Calculated properties

r2SCAN predicts that Mg4HfN4 in I-4 has a cell volume per atom of 16.3 Å3/atom.

r2SCAN predicts that F2 N3 Ti3 in I4/mmm, #139 has a cell volume per atom of 10.6 Å3/atom.

Experiment gives HgS (F-43m) a volume of 25.05 Å³/atom (diffraction). r2SCAN gives β-mercury sulfide in F-43m, #216 a cell volume per atom of 26.0 Å3/atom.

r²SCAN+rVV10 gives O3 Pd1 Zn1 in R-3, #148 a cell volume per atom of 10.5 Å3/atom.

r2SCAN gives Rb2Ba2Mg7Ga4F24 in Fd-3m a cell volume per atom of 13.6 Å3/atom.

r2SCAN gives Ac4 As1 S3 in I4/mmm, #139 a cell volume per atom of 29.7 Å3/atom.

r2SCAN predicts that Ba4 O15 Sn5 Sr1 in P4/mmm, #123 has a cell volume per atom of 14.0 Å3/atom.

r2SCAN gives Sc2ReRu in Fm-3m a cell volume per atom of 16.7 Å3/atom.

r2SCAN gives Ti4SiN3 in R-3m a cell volume per atom of 10.9 Å3/atom.

r²SCAN+U predicts that Cs2 Cu1 O2 Tl1 in C2/c, #15 has a cell volume per atom of 27.1 Å3/atom.

r2SCAN predicts that Ga1 N1 Nb2 in P6<sub>3</sub>/mmc, #194 has a cell volume per atom of 14.0 Å3/atom.

r2SCAN gives Ac4 H12 Rh1 in Im-3m, #229 a cell volume per atom of 13.2 Å3/atom.

r²SCAN+rVV10 predicts that Ir3Ge2Te in P212121 (no spin) has a cell volume per atom of 16.8 Å3/atom.

r2SCAN gives O9 Te3 Tl4 in P3<sub>1</sub>, #144 a cell volume per atom of 20.0 Å3/atom.

r2SCAN predicts that Hf4 Mo4 Os1 Ta3 in R3m, #160 has a cell volume per atom of 18.4 Å3/atom.

r2SCAN gives La2 Ni2 O12 Pb1 Ru2 Sr1 in P1, #1 a cell volume per atom of 12.2 Å3/atom.